r2SCAN+U predicts that Mg2Ni3O8 (space group #186) has a theoretical smallest direct gap of 0.97 eV.
HSE06, on the structure from r2SCAN+rVV10 gives TiO(SeO3) (space group #19) a high-frequency dielectric constant (HSE06) of 4.26.
r2SCAN+rVV10 predicts that TiNbTe3 (space group #8) has a shear modulus μ of 21 GPa and a Young's modulus of 54 GPa.
When MgWO4 (P2/c) is measured, the static permittivity is 18 (298 K, component eps11, 5-500 kHz). r²SCAN predicts that MgWO4 (space group #2) has a low-frequency dielectric constant of 5.0.
HSE gives LaAgRu4O12 (space group #12) (temperature: 300) a four-phonon scattering fraction for heat-carrying phonons at room temperature (BTE, HSE06) of 13.3 % and a HSE06 BTE mean free path Λ50 at 50% thermal conductivity accumulation at room temperature of 7.6 nm.
r2SCAN+rVV10 gives the (116) face of Be2SiAs2Te (space group #119) an ionization energy of 5.44 eV.
the bands' velocities (r2SCAN, with PBEsol's spin-orbit correction) predicts that TaVC (space group #156) (spin-orbit: if heavy) has a Drude plasma frequency calculated with r2SCAN of 2.62 eV.
r2SCAN+rVV10 gives Er2HfS5 (space group #55) a D_calc of 6.93 g/cm3 and a decomposition energy ΔEd (compound minus competing phases) of 52 meV atom⁻¹.
GGA-PBEsol gives CaGa2O4 (space group #19) a heat of formation of -2.23 eV atom⁻¹.
HSE predicts that Hf3TeSe5 (space group #157) has a theoretical smallest direct gap of 1.87 eV.
a photodiode's simulation (drift-diffusion, with HSE06's gap and AMSET on r2SCAN's bands) gives LaSbO4 (space group #14) (wavelength: 213, thickness: 1200, diameter: 40, bias: 3, gap: HSE06, bands: semilocal) a photodetector bandwidth of 5.45 GHz, a quantum efficiency η at λ = 213 nm of 100 %, a η × f_3dB of 5.45 GHz and a photocurrent density at saturation of 895.6 A/cm².
r²SCAN gives VBeSi (space group #194) an incompressibility of 158 GPa.
r²SCAN gives the (110) face of CuGe2 (space group #225) a work function φ of 4.71 eV.
r²SCAN predicts that Ga3AlN4 (space group #186) (temperature: 500) has a r2SCAN-BTE phonon thermal conductivity at 500 K, maximised over all directions of 71.23 W/m·K, an average lattice thermal conductivity κL at 500 K without isotope scattering (Boltzmann transport equation, r2SCAN) of 70.81 W/m·K, a four-phonon contribution to the total scattering rate of heat-carrying phonons at 500 K (BTE, r2SCAN) of 5.3 %, a κ-weighted median phonon MFP (r2SCAN, BTE, 500 K) of 274.2 nm, an a-axis lattice thermal conductivity at 500 K (r2SCAN, phonon BTE) of 66.70 W/m·K and a b-axis κl at T = 500 K obtained by solving the BTE with the r²SCAN functional of 66.70 W/m·K.
r²SCAN predicts that LiMgSc6Zr4N12 (space group #42) has a cell volume per atom of 11.5 Å^3/atom.
When KSnSb (P63mc) is measured, the volume is 35.89 Å³/atom (diffraction). HSE gives KSnSb (space group R3m) a cell volume per atom of 37.0 Å^3/atom.